formula & symmetry & case & theory & remark & result & experiment \\
\hline
In$_{4}$Se$_{3}$S & P3m1 & - & PBE+D3(BJ) & - & lowest zone-centre optic mode frequency (negative when imaginary) 20.61 cm-1 & - \\
zincblende HfN & - & - & GGA-PBE & doubtful & relative energy (rocksalt phase = 0) 277.4 meV/atom & - \\
ScGaO$_{3}$ & C2/m & - & GGA-PBE & - & formation enthalpy -2.59 eV atom⁻¹ & - \\
Fe$_{3}$NiN & Pm-3m & external pressure of 4.5 GPa & GGA-PBEsol & - & total magnetic moment per atom 1.26 Bohr magnetons per atom & Fe3NiN (Pm-3m) at ambient pressure: saturation moment per atom 1.43 μB (powder) \\
CrTa & Cmmm & - & GGA-PBEsol & - & volume per atom 14.6 Å3/atom & - \\
SnTi$_{2}$O$_{6}$ & C2 & +1.5% equibiaxial strain in (001) & GGA-PBEsol & - & volume per atom 19.4 Å3/atom & - \\
Ge$_{5}$Si & Imm2 & +0.75% equibiaxial strain in (001) & r²SCAN & doubtful & electron band mass 0.13 m0 & - \\
hexagonal CdTe & - & - & GGA-PBE & - & electron band mass 0.05 m0 & CdTe (zincblende, F-43m): electron mass 0.096 m_e (298 K) \\
GeSi$_{4}$C$_{5}$ & Cm & +4.5% equibiaxial strain in (100) & PET-OMat-S (machine-learned potential) & - & volume per atom 11.9 Å3/atom & - \\
nickeline (NiAs) & P63/mmc & at 15 GPa & DFT-LDA & - & DOS near E$_{F}$ (about ±0.2 eV) 0.450 states/eV per atom; ⟨v$_{F}$⟩ 6.162 10⁵ m/s & - \\
In2GaAlSb4 & P3m1 & +1.2% biaxial strain in the (0001) plane & PET-MAD-S 1.6 (machine-learned potential) & - & volume per atom 32.6 Å3/atom & - \\
Zn$_{3}$S$_{2}$Se & P3m1 & - & PET-MAD-S 1.6+D3(BJ) (machine-learned potential) & - & formation enthalpy -0.98 eV atom⁻¹ & - \\
ZrTa3Si4 & Pm & - & PET-OMat-S (machine-learned potential) & - & lowest zone-centre optic mode frequency (negative when imaginary) 115.2 cm-1 & - \\
Bi$_{4}$P$_{2}$Te$_{5}$Se & P3m1 & -1% equibiaxial strain in (10-10) & GGA-PBEsol & - & volume per atom 28.6 Å3/atom & - \\
SiO$_{2}$ & Ima2 & +1% equibiaxial strain in (001) & GGA-PBEsol & - & maximum first-shell bond length around oxygen 1.628 Å; lattice strain perpendicular to the (001) planes 0.301 % & - \\
Ti$_{2}$SiGe & Pmmm & - & DFT-LDA & - & volume per atom 14.5 Å3/atom & - \\